DFT results

1. ReVSe3S, nanosheet: MS2 (remark: doubtful) ionization potential (IP) 5.17 eV
2. chalcopyrite InGaP2 (I-42d), (110) surface, 6.0 Å film: HSE06@PBE calculated min. direct gap 1.432 eV [expt.: bulk InGaP2 (alloy, F-43m): band gap 1.9 eV (295 K)]
3. InSbSeTe2 (R3m): PBE+D3(BJ) formation enthalpy -0.25 eV per atom
4. Bi4Sb2Te9, neutral Bi_Te (next to 3 Bi) in a sheet, 30-site supercell: r²SCAN+rVV10 (remark: doubtful) WF 5.39 eV
5. magnesium tin oxide (MgSn2O5) (Cmcm), (001) slab, 10.2 Å slab: rigid-ion Morse (force field) surface energy σ 1.99 J m-2
6. scandium zinc aluminum oxide (ScZnAlO4) (R3m): MACE-MPA-0 (machine-learned potential) lowest optical phonon frequency at Γ (imaginary shown as negative) 86.61 cm-1
7. Pd2GeSi (Pmn2_1): DFT-PBEsol lattice parameter along the a axis 3.459 Å, b 5.702 Å, lattice constant c 6.158 Å, crystallographic density Dx 8.573 g/cm3, mean nearest-neighbour (NN) spacing 2.463 Å, mean Pd–neighbor distance (10 nearest neighbors) 2.691 Å
8. Pd-Ni compound PdNi3, thin film exposing the (110) face, parent-cubic {111} orientation, thickness of about 8 Å, with replacement of the outermost palladium by platinum: DFT-PBEsol WF 5.38 eV
9. SiGe (Imm2), neutral Si_Ge (site 5 of 5), 30-site supercell: PBE0@PBE calculated width of the largest electronic gap close to EF 1.544 eV, calculated gap between the highest occupied and lowest unoccupied levels 1.544 eV [expt.: Si0.5Ge0.5 (alloy, amorphous): optical gap 1.45 eV (film, hydrogenated a-Si,Ge:H, about 50 at.% Ge, glow discharge, Tauc plot)]
10. 1T-TaS2 (P-3m1), sheet, 1 layer: r²SCAN+D3(BJ) mean nearest-neighbour (NN) spacing 2.468 Å, thickness t measured between outermost atomic centres 3.031 Å, lattice parameter along the a axis 3.374 Å
11. CrSiTe3 (R-3), nanosheet, 1L nanosheet: PBE+D3(BJ) ionization potential (IP) 4.84 eV
12. LiGaS2 (P-3m1), (10-10) surface, 9.2 Å film: PW91 ionization potential (IP) 6.29 eV
13. NaCl-type HfC, W_Hf, W doping level: 12.5%: DFT-PBEsol lattice parameter along the a axis 4.563 Å, mean dopant–neighbour distance over the 6 closest atoms 2.228 Å, ΔV/V (per-atom volumes) -2.734 %
14. barium zirconium tin oxide (Ba2ZrSnO6) (P4/mmm), neutral Ba_i, 30-site supercell: DFT-r2SCAN largest displacement magnitude among host-lattice atoms 0.603 Å
15. bcc Fe (Im-3m): DFT-PBE density of states within about 0.2 eV of the Fermi energy 0.962 states/eV per atom, average Fermi velocity 3.936 10⁵ m/s, electron spin polarization in an energy window around EF 47.38 %, largest single-site spin moment (m_max) 2.232 μB [expt.: ordered moment 2.2 μB (for Fe, by neutron scattering)]
16. Fe-Co-Ni compound FeCo2Ni3 (C2/m): MEAM (force field) modulus of rigidity (Hill average) 89.78 GPa, E_VRH 236.5 GPa, Poisson's ratio (Voigt–Reuss–Hill average) 0.317, vL (polycrystal) 6.223 km s⁻¹, S-wave velocity of the polycrystalline material 3.219 km s⁻¹, elastic Debye temperature θD 479.9 K